First-principles data

Calculations on Na$_{4}$AgCl$_{5}$ [Immm, No. 71] with PBE+D3(BJ) yield a calculated VBM–CBM gap of 2.65 eV.
With PET-OMat-S (machine-learned potential), we obtain for Co$_{3}$NiB$_{2}$ [Fmm2, No. 42] a Hill shear modulus of 111.9 GPa, an aggregate Young's modulus Y (VRH) of 293.7 GPa and a maximum zone-centre phonon frequency ω$_{max}$ of the modelled cell of 510.0 cm^-1.
With HSE06+D3(BJ), we obtain for Sb$_{3}$Al$_{3}$P$_{2}$As$_{4}$ [Cm, No. 8] a calculated VBM–CBM gap of 0.41 eV.
Experimentally, bulk Sn (I41/amd) has a band gap of 0 eV (a metal, no gap). Calculations on the (001) surface of beta-Sn [I41/amd] (11.3 Å film) with DFT-PBEsol yield a calculated VBM–CBM gap of 0.00 eV.
Calculations on In substituting for Cd in LiCd [R-3m] (6.25% In) with DFT-PBEsol yield a lattice constant a of 3.022 Å, a unit-cell parameter c of 14.28 Å, a mean dopant-site bond length (CN = 12) of 3.002 Å and a volumetric strain based on volume per atom of 0.795 %.
Calculations on a $\mathrm{F_{O}}$ center (next to 2 Ru and 1 W) in RuWO$_{5}$ [Amm2, No. 38] (20% F doping) with DFT (LDA) yield a density of states within about 0.4 eV of the Fermi energy of 0.331 states/eV per atom.
Calculations on the (11$\bar{2}$0) O3-NaRhO$_{2}$ surface [R$\bar{3}$m, No. 166] (t$_{film}$ = 9.4 Å) with DFT-PBEsol yield a work function of 3.65 eV.
Calculations on AlNbAs$_{2}$Br$_{2}$ [Pm, No. 6] with optB88-vdW yield a hole effective mass m$_{h}$* harmonically averaged over directions of 0.702 m0.
Calculations on a $\mathrm{V_{Ga}}^{0}$ center in Zr$_{4}$GaAlC$_{2}$ [P$\bar{6}$m2, No. 187] (pure-element reservoirs, 32-atom supercell) with PET-OMat-S (machine-learned potential) yield a formation energy of 2.28 eV.
With vdW-DF-cx, we obtain for the (0001) CrSi2-type tantalum digermanide surface (t$_{film}$ = 11.4 Å) a density of states within about 0.2 eV of the Fermi energy of 0.627 states/eV per atom.
Calculations on a $\mathrm{V_{Si}}^{0}$ center in magnesium silicon nitride [P3m1, No. 156] (supercell size: 36 atoms) with DFT-PBEsol (remark: doubtful) yield a highest spin moment of any atom of 1.115 μB.
With HSE06+D3(BJ), we obtain for the (11$\bar{2}$0) LaY$_{3}$O$_{6}$ surface [P3m1, No. 156] (t$_{film}$ = 3.7 Å) an ionization potential (IP) of 5.32 eV.
With DFT-PBE, we obtain for CoPtNi [P2/m, No. 10] a cell volume per atom of 12.7 Å³ per atom.
With DFT-PBEsol, we obtain for a (100) film of magnesium metagermanate (about 11 Å thick, orientation given in the ordered crystal's axes, with selenium in place of the outermost oxygen) a work function of 4.38 eV.
With DFT-PBEsol, we obtain for the (10$\bar{1}$0) ScGaN$_{2}$ surface [R$\bar{3}$m, No. 166] (t$_{film}$ = 5.4 Å) a conduction band minimum below the vacuum level of 2.66 eV.
With DFT (LDA), we obtain for Ni3Ru5Ge2Si2 [Pm] (remark: doubtful: it includes the strain energy of another functional's geometry) a mixing energy relative to Ni$_{4}$GeSi and Ru$_{4}$GeSi in the Pmn21 structure of 38.43 meV atom⁻¹.